First-principles data

Formula & Symmetry & System & lab value & Functional & Remark & Result \\
\hline
rutile-type ZrO$_{2}$ & P4$_{2}$/mnm, No. 136 & biaxial ε$_{∥}$ = -1.5%, (001) plane & - & PBEsol & - & energy relative to the unstrained structure 6.574 meV per atom; avg. in-plane stress (+ = tension) -5.283 GPa \\
TiSiC$_{2}$ & P6$_{3}$mc, No. 186 & - & - & LAK & doubtful: it includes the strain energy of another functional's geometry & ΔH$_{f}$ -0.19 eV/atom \\
BeGeAs$_{2}$ & R3m, No. 160 & - & - & LDA & doubtful & bulk modulus 79 GPa \\
AlP & P6$_{3}$mc, No. 186 & same cell size and shape as AlAs & unstrained AlP (F-43m): smallest direct gap 3.62 eV (experimental value from Madelung's handbook) & GW (G₀W₀@PBE) & - & theoretical smallest direct gap 2.913 eV \\
CdI$_{2}$ & - & free-standing 2D crystal & - & PBEsol & - & electron affinity (EA) 3.83 eV \\
hexagonal YAlO3 & P63/mmc & - & - & PW91 & doubtful: it includes the strain energy of another functional's geometry & ΔE relative to Pm$\bar{3}$m -52.28 meV per atom \\
SnGe$_{7}$ & Cm, No. 8 & biaxial ε$_{∥}$ = +1%, (001) plane & - & PBEsol & - & distance from tin to the furthest atom in its first coordination sphere 2.645 angstrom; ε$_{zz}$ (z normal to the (001) plane) -0.673 % \\
GaAlNAs & P3m1, No. 156 & -1.5% uniaxial deformation along [0001] & - & PBE & - & average volume per atom 16.5 Å3/atom \\
Y$_{2}$Fe$_{2}$AlSb & Amm2, No. 38 & - & - & PBE & doubtful: it includes the strain energy of another functional's geometry & ΔH$_{f}$ -0.33 eV/atom \\
alpha-Ga2O3 & R-3c & +0.75% uniaxial strain along [1-100] & - & MACE-MPA-0 (machine-learned potential) & - & energy relative to the unstrained structure 0.420 meV per atom; tension-positive uniaxial stress 1.795 GPa \\
Sn$_{2}$PtS$_{2}$Se$_{4}$ & - & free-standing 2D crystal, biaxially strained in plane by +0.8% & - & PBE & - & electron affinity (EA) 4.91 eV \\
cristobalite-type BAsO$_{4}$ & I$\bar{4}$, No. 82 & - & - & PBEsol & - & static dielectric constant ε$_{0}$ 5.8 \\